DFT results

The Si_V defect in L12 Rh₃V (on 1 of 8 sublattice sites) was studied in PET-OMAD-S (machine-learned potential), where its energy of substitution equals -0.46 eV.
The (112̄0) surface of hexagonal InVTiC [#186] (slab thickness = 6.1 Å) was studied in r2SCAN+rVV10, where its vacuum work function equals 3.75 eV.
Within PBEsol+D3(BJ), the I_Se defect (next to 2 Mg) in orthorhombic MgCa₂BaSe₄ [#63] (doped with 12.5% iodine) (remark: doubtful: the moment doesn't fit the electron count, so bands are partly filled on this k-mesh) is found to have a calculated maximum gap around the Fermi energy of 1.782 eV and a calculated ε(lowest unoccupied) − ε(highest occupied) of 0.000 eV.
Within DFT-r2SCAN, the Ba_K defect in rhombohedral Ir₂K₃O₆ [#148] (on 1 of 12 sublattice sites) (remark: doubtful) is found to have an energy of substitution of -2.82 eV.
Within DFT-r2SCAN, the (111) surface of cubic dinickel boride [#225] (slab thickness = 8.3 Å) is found to have a DOS within ~0.2 eV of E_F of 0.367 states/eV per atom.
The (001) surface of orthorhombic Ga₆Co₅ [#71] (slab thickness = 6.0 Å) was studied in SOGGA, where its DOS within ~0.2 eV of E_F equals 0.747 states/eV per atom.
Within M11, a neutral Al vacancy (site 2 of 2) in Ga4Al2N3P3 [P2] (24-atom cell) is found to have a calculated maximum gap around the Fermi energy of 1.371 eV and a calculated ε(lowest unoccupied) − ε(highest occupied) of 0.000 eV.
Within DFT-HSE06, the Fᵢ× defect in rhombohedral ZnSnGe₂O₆ [#146] (supercell size: 40 atoms, reference: pure elements) (remark: doubtful: it includes the strain energy of another functional's geometry) is found to have a formation enthalpy of -1.17 eV.
Within DFT-PBEsol, monoclinic Ta₂Ti₂C₃ [#12] is found to have a formation energy of -0.86 eV atom⁻¹.
The (100) surface of tetragonal GaIn₂P₂Sb [#119] (slab thickness = 10.5 Å) was studied in SCAN+rVV10, where its calculated E_g equals 0.50 eV.
Within DFT-HSE06, the V_S× defect (site 4 of 6) in rhombohedral Zn₇S₆Te [#160] (periodic cell with 42 atoms) is found to have a calculated maximum gap around the Fermi energy of 0.998 eV and a calculated ε(lowest unoccupied) − ε(highest occupied) of 0.998 eV.
tetragonal MnTe₄ [#124] was studied in DFT-PBEsol (remark: not the ground state), where its density ρ equals 6.925 g cm⁻³, its cell parameter a equals 6.309 Å and its average distance d_avg from Mn to the 8 nearest atoms equals 2.797 Å.
Sn substituting for Ge in LiNbO3-type ZnGeO3 [R3c] (1 in 8) was studied in LDA+U, where its calculated maximum gap around the Fermi energy equals 2.101 eV and its calculated ε(lowest unoccupied) − ε(highest occupied) equals 2.101 eV.
The (110) surface of cubic MnCrNb₂ [#225] (slab thickness = 8.6 Å) was studied in DFT (LDA), where its DOS within ~0.2 eV of E_F equals 1.145 states/eV per atom, its spin polarization around the Fermi energy equals -2.11 % and its maximum local spin moment equals 1.607 μB.
The I_S defect (site 3 of 8) in trigonal ordered Cd₀.₆₂₅Hg₀.₃₇₅S [#156] (on 1 of 24 sublattice sites) was studied in DFT-HSE06, where its calculated ε(lowest unoccupied) − ε(highest occupied) equals 0.000 eV.
Within r2SCAN+SOC, trigonal IrSc₃Y₃Te₂ [#157] is found to have a DOS within ~0.4 eV of E_F of 0.911 states/eV per atom.
The (001) surface of tetragonal potassium tetrahydridoborate (slab thickness = 16.3 Å) was studied in DFT-HSE06, where its calculated minimum direct band gap equals 6.930 eV.
The (110) surface of tetragonal Cu₃AuPd₂ [#123] (slab thickness = 8.6 Å) was studied in HSE12s (remark: doubtful: it includes the strain energy of another functional's geometry), where its γ_surf equals 1.20 J/m^2.
rhombohedral WMoO₃ [#161] was studied in PBEsol+DMFT, where its max. long-lived d moment (PM state) equals 0.000 μB, its largest unscreened (instantaneous) d-shell local moment equals 1.591 μB and its quasiparticle mass enhancement equals 1.065.
Within DFT-HSE06, orthorhombic Ge₃Sn₂Pb₃ [#42] (remark: doubtful: it includes the strain energy of another functional's geometry) is found to have a formation energy of 0.20 eV atom⁻¹.
rhombohedral In₅NAs₃Sb [#160] was studied in r2SCAN+SOC, where its DOS within ~0.2 eV of E_F equals 0.080 states/eV per atom.
W substituting for Ti in TiMnCu4Ga2 [P4/mmm] (1 in 4) was studied in DFT-PBEsol, where its cell parameter a equals 4.196 Å, its lattice constant c equals 5.834 Å, its average distance from the dopant site to its 14 nearest neighbors equals 2.740 Å and its volumetric strain based on volume per atom equals 0.072 %.
Within r2SCAN+SOC, the Mn_Pt defect in cubic platinum dinitride [#205] (doped with 25% manganese) is found to have a total spin moment m_s of the cell of 3.001 μB, a maximum local spin moment of 3.248 μB and a maximum magnitude of the site-projected orbital moment of 0.003 μB.
tetragonal ordered In₀.₈Ga₀.₂As [#87] was studied in PET-MAD-S 1.6 (machine-learned potential), where its V/N equals 22.2 Å³/atom.
In experiments on WTe2 (1T' monolayer, Pmn21), the band gap is 0.06 eV (monolayer, film, doped, ARPES). A two-dimensional crystal of hexagonal tungsten(IV) telluride [#187] (3 layers thick) was studied in DFT-r2SCAN, where its calculated E_g equals 1.13 eV.
The V_Se× defect (next to 3 Ga) in a sheet of Ga₃InSe₃S (periodic cell with 48 atoms) was studied in DFT-HSE06, where its thickness between the outermost atoms equals 5.231 Å, its mean outward relaxation of the nearest neighbours around the defect equals -0.132 Å and its maximum host-atom displacement Δr_max equals 0.511 Å.
The (110) surface of orthorhombic Cu₂Tl₂GeTe₄ [#42] (slab thickness = 12.4 Å) was studied in HISS, where its conduction band minimum below the vacuum level equals 4.27 eV.
The (100) surface of tetragonal In₃Ti₂ [#83] (slab thickness = 10.1 Å) was studied in DFT-HSE06, where its DOS within ~0.2 eV of E_F equals 0.511 states/eV per atom.
The (001) surface of YNiAu [P21/c] (3.4 Å film) was studied in DFT-HSE06, where its vacuum work function equals 3.48 eV.
Within DFT-HSE06, MoW8Ir3Pt3Al9 [P1] (remark: doubtful: the cell isn't fully relaxed) is found to have a DOS within ~0.4 eV of E_F of 0.493 states/eV per atom and a ΔH_mix relative to Mo₃IrPtAl₃ (P3) and W₃IrPtAl₃ (P3) of 0.768 meV per atom.
The Sn_Ga defect (site 3 of 4) in monoclinic Ga₄InP₄As [#8] (on 1 of 12 sublattice sites) was studied in r2SCAN+rVV10, where its energy of substitution equals 1.98 eV.
Within DFT-r2SCAN, the Pᵢ× defect in orthorhombic Ga₃BP₄ [#38] (periodic cell with 32 atoms) is found to have a maximum host-atom displacement Δr_max of 1.067 Å.